First-principles data

Task: estimate the HSE06+D3 result for SiNH6F (R3m).
Answer: average volume per atom 10.2 Å3/atom

Q: What does vdW-DF-C09 give for Lu2S3 (R-3m) (+2% biaxial strain in the (0001) plane, other dimensions held)?
A: The calculated E_g is 2.12 eV.
Measurements on unstrained Lu2S3 (R-3c) find a band gap of 3.2 eV.

Q: What does rev-vdW-DF2 give for CoI₃ (C2/m) (remark: doubtful)?
A: The m_e* is 1.11 m₀.

Q: What does r2SCAN+D3(BJ) give for C₁₀H₁₀Cl₂HgN₆O₂ (P-1) (at p = 6 GPa)?
A: The direction-averaged hole mass m_h (harmonic mean) is 1.356 m₀.

Q: What does r2SCAN give for pseudobrookite magnesium dititanate?
A: The calculated smallest direct gap is 3.303 eV.
Experiment gives MgTi2O5 (Cmcm) a band gap of 3.4 eV (pseudobrookite).

Task: estimate the LDA result for strontium oxide (Pm-3m) (at p = 15 GPa).
Answer: average volume per atom 12.6 Å3/atom
Measurements on SrO (Fm-3m) at ambient pressure find a volume of 17.18 Å³/atom (diffraction).

Q: What does PBEsol give for Mo3Sn (Pm-3n) (on the lattice of Cr3Sn)?
A: The average DOS within approximately ±0.2 eV of the Fermi level is 0.384 states/eV per atom.

Task: estimate the HSEsol result for YFe2C6 (P6/mmm) (on the lattice of YFe2O6).
Answer: magnetic moment per atom 0.79 Bohr magnetons per atom

Q: What does rev-vdW-DF2 give for Ga5Al3Se7S (P3m1) (at 0.5 GPa)?
A: The m_e* is 0.19 m₀.

Q: What does PBEsol give for CuBSeS (P-4)?
A: The average volume per atom is 15.1 Å3/atom.

Task: estimate the GAM result for Ru₆Ir (R-3m).
Answer: average DOS within approximately ±0.2 eV of the Fermi level 1.094 states/eV per atom

Q: What does HSE06 give for CaH₂Te₂ (P-3m1)?
A: The calculated E_g is 2.98 eV.

Q: What does PBEsol give for CrMo₆Nb (Cmmm)?
A: The average DOS within approximately ±0.2 eV of the Fermi level is 0.636 states/eV per atom, the Hill shear modulus is 117.9 GPa, the Young's modulus (Voigt–Reuss–Hill average) is 307.8 GPa, the VRH Poisson's ratio is 0.306, the longitudinal sound velocity v_l (polycrystalline) is 6.522 km s⁻¹ and the transverse sound velocity v_t of the polycrystalline aggregate is 3.451 km s⁻¹.

Task: estimate the PET-OMat-S (machine-learned potential) result for AuPd₂Lu₂YMg₃ (Amm2).
Answer: formation energy per atom -0.68 eV/atom

Q: What does PET-OMat-S (machine-learned potential) give for Zn₅RuSc (P4/mmm)?
A: The average volume per atom is 17.3 Å3/atom.

Task: estimate the PBEsol+DMFT result for Fe₆Si₃N₂ (R-3m) (at p = 6 GPa).
Answer: maximum PM-phase persistent d-shell moment 1.491 Bohr magnetons, largest instantaneous d-electron local moment 2.297 Bohr magnetons and mass enhancement m*/m 2.349

Q: What does r2SCAN give for SNF₃ (Pnma)?
A: The m_e* is 0.81 m₀.

Task: estimate the PET-OMAD-S (machine-learned potential) result for AuMgSb (F-43m) (ε_biax = +2% in the (001) plane).
Answer: average volume per atom 22.7 Å3/atom

Task: estimate the HSE06 result for CuMoF6 (R-3) (remark: doubtful).
Answer: magnetic moment per atom 0.12 Bohr magnetons per atom

Q: What does PBEsol give for MnFe8Pt3 (Pmmm) (remark: not the ground state)?
A: The density is 12.13 g cm⁻³, the nearest-neighbor distance averaged over all atoms is 2.569 Å, the lattice parameter a is 3.625 Å, the unit cell dimension b is 3.731 Å, the c-axis lattice parameter is 11.00 Å and the avg. NN distance at the Pt site (14 neighbors) is 2.745 Å.

Q: What does LDA give for GaCuZn₂Se₄ (Pmm2)?
A: The average volume per atom is 22.1 Å3/atom.

Q: What does GW (G0W0@PBEsol) give for GeSeTe (I2₁2₁2₁)?
A: The calculated E_g is 1.69 eV.

Q: What does HISS give for GaNi₃ (I4/mmm) (uniaxial strain ε = +1.5% along [110])?
A: The average DOS within approximately ±0.2 eV of the Fermi level is 0.375 states/eV per atom, the Fermi-surface average of v_F is 5.755 10⁵ m/s, the E_strain is 0.766 meV/atom and the uniaxial stress (tension positive) is 1.172 GPa.

Task: estimate the PBEsol result for MnAg₂BaS₄ (I222) (+0.75% shear, axes [001] and [100]).
Answer: nearest-neighbor distance averaged over all atoms 2.380 Å, shortest S–neighbor distance in the first coordination shell 2.194 Å and maximum distance from S to its first-shell neighbors 2.694 Å